With PET-OMAD-S (machine-learned potential), we obtain for ε-FeSi [P213, No. 198] (at 16 GPa) a min. optical phonon freq. at Γ (imag. as negative) of 218.3 cm⁻¹. Calculations on lacunar spinel AlMo4S8 [F-43m, No. 216] with LDA (remark: doubtful: the average over energy may be far from the value at the Fermi level itself, and can even change the other way) yield a D(E) averaged from about 0.4 eV below to about 0.4 eV above EF of 0.371 states/eV per atom. Calculations on MoWSeTe2S [P3m1, No. 156] (+1.5% biaxial strain in the (0001) plane) with LDA (remark: doubtful: it includes the strain energy of another functional's geometry) yield an energy difference ΔE with respect to the unstrained lattice of 18.40 meV/atom. Calculations on K3ClI2 [P-3m1, No. 164] (+2.4% biaxial strain in the (11-20) plane) with PBEsol yield an energy difference ΔE with respect to the unstrained lattice of 3.088 meV/atom and an average in-plane stress (σxx + σyy)/2 (tensile > 0) of 0.516 GPa. Calculations on Mo2GaLiO8 [P-1, No. 2] with PBEsol yield an average electron effective mass of 3.65 m_0. Calculations on alpha-quartz SiO2 [P3221] with non-SCC DFTB (tight binding) yield a volume per atom of 12 Å3/atom. In experiments on it, the volume is 12.62 Å³/atom (diffraction). With PBE, we obtain for Nb2ZrO6 [Immm] a volume per atom of 11 Å3/atom. With PBEsol, we obtain for Ni3Cu3InBi [Pm] (+0.5% biaxial strain in the (001) plane) a longest center-to-vertex distance in the In coordination polyhedron of 2.840 angstrom and a lattice strain perpendicular to the (001) planes of -0.529 %.